Calculated properties

CaPbHgO2Cl2 [Cm] by r²SCAN => G$_{H}$ 17.93 GPa, VRH Young's modulus 47.82 GPa, Poisson's ratio (Voigt–Reuss–Hill average) 0.334, polycrystalline P-wave velocity 3.386 km/s, S-wave velocity of the polycrystalline material 1.692 km/s
Ca3SiO [Imma], -2% uniaxial strain along [100] by PBEsol => theoretical electronic band gap 0.00 eV; vs measured: unstrained Ca3SiO (Imma): band gap 0.87 eV (powder, diffuse reflectance)
Au$_{2}$CdSiS$_{3}$Se [Cm] by PBEsol (remark: without LO-TO splitting) => ω$_{max}$(Γ) 482 cm-1
CrRh3 [Pm-3m], +1.2% uniaxial strain along [111] by PBEsol => cell volume per atom 13.2 Å^3/atom